Calculated properties

| formula | symmetry | system | functional | cell volume per atom [Å³ per atom] | measured |
|---|---|---|---|---|---|
| NbTiY$_2$Ge$_2$ | P-4m2 | - | HISS | 21.0 | - |
| ordered In$_{0.25}$Ga$_{0.5}$Al$_{0.25}$Sb | P-42m | - | SevenNet-l3i5 (machine-learned potential) | 31.5 | - |
| IrLaScSr$_2$ | P4/mmm | - | DFT (PBEsol) | 36.5 | - |
| δ-Al$_3$Pd$_2$ | - | at 4.5 GPa | PET-OMAD-S (machine-learned potential) | 15.3 | - |
| CuV$_2$S$_4$ | Imm2 | at 5 GPa | HSEsol | 16.3 | - |
| Al8P7As | P3m1 | - | PET-OMat-S (machine-learned potential) | 21.2 | - |
| InSb | P4$_2$/mnm | - | PET-OMAD-S (machine-learned potential) | 36.6 | InSb (F-43m): volume = 33.98 Å³/atom (diffraction) |
| GeSi$_5$ | I-4m2 | - | DFT (PBEsol) | 20.4 | - |
| InZn$_6$Mg | P-6m2 | - | r2SCAN+rVV10 | 16.3 | - |
| Mg4Cd3O7 | I4/mmm | - | PET-OMAD-S (machine-learned potential) | 11.2 | - |
| ordered Cd$_{0.25}$Mg$_{0.75}$Se$_{0.25}$Te$_{0.75}$ | Amm2 | - | r2SCAN meta-GGA | 32.3 | - |
| HP-Bi$_2$O$_3$ | - | biaxial ε$_∥$ = -1.6%, (10-10) plane | CHGNet 0.3.0 (machine-learned potential) | 16.5 | unstrained Bi2O3 (P-421c): volume = 16.91 Å³/atom (diffraction) |